DFT results

BiLaCaSrO6 (#118)
functional: DFT (r2SCAN)
mean atomic volume: 14.8 Å3/atom

Ti2Ca2SrO7 (#139)
functional: DFT (r2SCAN)
mean atomic volume: 12.2 Å3/atom

SmSbO4 (#14)
functional: DFT (r2SCAN)
mean atomic volume: 13.0 Å3/atom

K2NaN3H6 (#84)
functional: DFT (r2SCAN)
mean atomic volume: 12.5 Å3/atom
lab value: volume = 12.64 Å³/atom (diffraction)